formula	space group	case	functional	remark	result	experiment
InNbO4	Cmmm, orthorhombic	-1% biaxial strain in the (001) plane	GGA-PBEsol	-	volume per atom 12.2 Å³ per atom	unstrained InNbO4 (P2/c): volume 11.96 Å³/atom (diffraction)
wurtzite BAs	P63mc	-	GW (G₀W₀@PBEsol)	-	computed minimum direct band gap 2.819 eV	BAs (F-43m): smallest direct gap 4.12 eV (298 K, ellipsometry)
BiLi2O6Sb	P4/m, tetragonal	at 6 GPa	PET-MAD-S 1.6 (machine-learned potential)	-	volume per atom 11.5 Å³ per atom	-
AsBrCd2	P3m1, trigonal	-	r2SCAN+rVV10	doubtful: the cell is unstable against strain in DFT	single-crystal elastic constant C44 4.94 GPa; VRH Poisson's ratio 0.423; longitudinal sound velocity vl (polycrystalline) 2.774 km s⁻¹; transverse sound velocity vt of the polycrystalline aggregate 1.015 km s⁻¹; θD^el 109.7 K	-